Task: estimate the r²SCAN+rVV10 result for GaAlNa<sub>2</sub>S<sub>4</sub> (space group I-4, tetragonal).
Answer: volume 22.1 A^3/atom

Task: estimate the SevenNet-0 (machine-learned potential) result for ScYRb<sub>2</sub>SeS<sub>3</sub> (space group Pm, monoclinic).
Answer: volume 27.2 A^3/atom

Q: What does r2SCAN give for ZrSi<sub>3</sub>Ge<sub>4</sub> (space group R3m, rhombohedral)?
A: The volume is 23.1 A^3/atom.

Q: What does PET-OMat-S (machine-learned potential) give for Mg<sub>2</sub>CdTe<sub>3</sub> (space group Cc, monoclinic)?
A: The volume is 35.1 A^3/atom.

Q: What does PBEsol give for Cr<sub>2</sub>MnMo<sub>3</sub>V<sub>6</sub> (space group Cmmm, orthorhombic)?
A: The volume is 12.9 A^3/atom.

Task: estimate the HSE06 result for Lu<sub>2</sub>BaO<sub>4</sub> (space group Cmcm, orthorhombic).
Answer: volume 15.1 A^3/atom

Q: What does r²SCAN+SOC give for WMoN (space group P4/nmm)?
A: The volume is 11.9 A^3/atom.

Q: What does Stillinger-Weber (force field) give for HgCdSeTe (space group P3m1, trigonal)?
A: The volume is 30.8 A^3/atom.

Task: estimate the HSE12s result for Sn<sub>2</sub>RuNiLa (space group I-4m2, tetragonal).
Answer: volume 21.3 A^3/atom

Task: estimate the PET-OMAD-S (machine-learned potential) result for SnMg<sub>4</sub>Te<sub>5</sub> (space group Immm, orthorhombic).
Answer: volume 26.7 A^3/atom

Task: estimate the LDA+SOC result for CdTe (space group P6<sub>3</sub>/mmc, hexagonal).
Answer: volume 26.7 A^3/atom
Experimentally, CdTe (F-43m) has a volume of 34.01 Å³/atom (diffraction).

Task: estimate the r²SCAN+rVV10 result for r-BN (space group R3m).
Answer: volume 8.7 A^3/atom
Measurements on BN (F-43m) find a volume of 5.91 Å³/atom (diffraction).

Q: What does r2SCAN give for Ba2LaTaO6 (space group R-3) (-1.2% biaxial strain in the (10-10) plane)?
A: The volume is 16.0 A^3/atom.

Q: What does SCC-DFTB (tight binding) give for hexagonal diamond Si (space group P63/mmc) (-1.5% biaxial strain in the (0001) plane)?
A: The volume is 19.9 A^3/atom.
As measured, unstrained Si (Fd-3m) has a volume of 20.02 Å³/atom (diffraction).

Task: estimate the MACE-MPA-0 (machine-learned potential) result for LaNiRuSi2 (space group I-4m2).
Answer: volume 17.1 A^3/atom

Q: What does PET-MAD-S 1.6 (machine-learned potential) give for anatase TiO2 (space group I41/amd) (-2% biaxial strain in the (100) plane)?
A: The volume is 11.1 A^3/atom.
When unstrained TiO2 (I41/amd) is measured, the volume is 11.36 Å³/atom (diffraction).

Task: estimate the TPSS result for ReHfSi (space group P-62m, hexagonal).
Answer: volume 15.6 A^3/atom

Task: estimate the r²SCAN+rVV10 result for MoB<sub>3</sub> (space group C2/m, monoclinic).
Answer: volume 8.5 A^3/atom

Q: What does MACE-MPA-0 (machine-learned potential) give for GaAlAsSb (space group Pmm2) (-0.8% biaxial strain in the (001) plane)?
A: The volume is 26.3 A^3/atom.

Q: What does r²SCAN+D4 give for CdP<sub>4</sub> (space group P2<sub>1</sub>/c, monoclinic)?
A: The volume is 20.4 A^3/atom.
In experiments on CdP4 (P21/c), the volume is 20.67 Å³/atom (diffraction).

Q: What does rVV10 give for Pb3Cl3IBr2 (space group R3)?
A: The volume is 34.3 A^3/atom.

Task: estimate the LDA result for BaMgGe (space group F-43m).
Answer: volume 30.7 A^3/atom
Experiment gives BaMgGe (P4/nmm) a volume of 28.42 Å³/atom (diffraction).

Q: What does r2SCAN give for MgRb<sub>2</sub>H<sub>4</sub> (space group I4/mmm, tetragonal)?
A: The volume is 17.4 A^3/atom.

Task: estimate the LAK result for SrPb3S4 (space group R-3m).
Answer: volume 28.4 A^3/atom

Q: What does HSE06 give for Ni<sub>4</sub>YGe (space group Cmmm, orthorhombic)?
A: The volume is 13.8 A^3/atom.

Q: What does r2SCAN give for MoYLa<sub>2</sub>O<sub>6</sub> (space group P1, triclinic) (remark: not the ground state)?
A: The volume is 15.6 A^3/atom.

Task: estimate the PBEsol result for Sc2MnOs2Sn (space group P-3m1).
Answer: volume 16.3 A^3/atom

Q: What does r2SCAN give for Cd<sub>5</sub>MgSr (space group I-4m2, tetragonal)?
A: The volume is 23.7 A^3/atom.

Q: What does PET-MAD-S 1.6 (machine-learned potential) give for MoRuNb<sub>2</sub> (space group C2/m, monoclinic)?
A: The volume is 16.2 A^3/atom.

Task: estimate the PBEsol+D3(BJ)-ATM result for tetradymite-type Sb<sub>2</sub>SeTe<sub>2</sub> (space group R-3m, rhombohedral) (at 4 GPa).
Answer: volume 26.5 A^3/atom
In experiments on Sb2SeTe2 (R-3m) at ambient pressure, the volume is 30.32 Å³/atom (302 K, diffraction).

Task: estimate the HSE06 result for IrNaSeS (space group Cm, monoclinic).
Answer: volume 19.1 A^3/atom

Q: What does r²SCAN-L give for AlPd<sub>6</sub>Ta (space group P4/mmm, tetragonal)?
A: The volume is 15.1 A^3/atom.